rhombohedral BaCN2; DFT-r2SCAN; computed E_gap: 2.6 eV
HfTa3Ni2 [P6/mmm]; DFT-r2SCAN; computed E_gap: 0.0 eV
inverse spinel Mg2SnO4 [Imma]; DD-r2SCANH with spin-orbit coupling; computed E_gap: 6.1 eV
β-TeO3; DFT-HSE06; computed E_gap: 3.0 eV [experiment: band gap = 3.25 eV (VF3-type rhombohedral (phase I, beta-TeO3), powder)]
InGeSbO6 [P321]; DFT-HSE06; computed E_gap: 3.5 eV
GaAl5O9 [P-3]; DFT-HSE06; computed E_gap: 7.1 eV
Ta2V4O9 [P-3c1]; DFT-HSE06; computed E_gap: 2.3 eV
Hf6NiAlSb [P-6]; DFT-r2SCAN; computed E_gap: 0.0 eV
LiPt2AlO6 [R3]; DFT-r2SCAN; computed E_gap: 2.4 eV
Cs3NaGe9 [P4]; DFT-HSE06; computed E_gap: 1.5 eV
NH4NaLi2Lu3Be2F17 [R3], start: HSE06; GW (G₀W₀@HSE06); computed E_gap: 11.7 eV
SrAg2F8 [I422]; G0W0 with spin-orbit coupling; computed E_gap: 5.5 eV
D023 HfAl3; DFT-r2SCAN; computed E_gap: 0.0 eV [experiment: band gap = 0 eV (metallic, no gap)]
LiCa2YZr2Ti2O12 [P4_2]; DFT-r2SCAN; computed E_gap: 3.5 eV
alpha-NaFeO2-type SrHfN2; DFT-HSE06; computed E_gap: 1.2 eV
Mg2Zn2InNS4 [Pca2_1]; DFT-HSE06; computed E_gap: 1.6 eV
YNi2Si2 [Pbcm]; DFT-HSE06; computed E_gap: 0.0 eV
Na2Bi2ZrTi3O12 [P4]; G0W0 with spin-orbit coupling; computed E_gap: 3.7 eV
Ba2YTaO6 [I4/m]; DD-RSH-CAM with spin-orbit coupling; computed E_gap: 6.3 eV [experiment: Ba2YTaO6 (Fm-3m): band gap = 4.6 eV (powder, diffuse reflectance)]
Hg5Al2Te8 [I-4m2]; r2SCAN+rVV10; computed E_gap: 0.7 eV
WO3 [P2_1/c]; DFT-r2SCAN; computed E_gap: 2.2 eV [experiment: WO3 (monoclinic): band gap = 2.6 eV (approximate value)]
FeB-type HfSi; DFT-r2SCAN; computed E_gap: 0.0 eV
ScZrTiOs3 [P3m1]; DFT-r2SCAN; computed E_gap: 0.0 eV
Na2AlSi3ON5 [P21]; DFT-HSE06; computed E_gap: 5.1 eV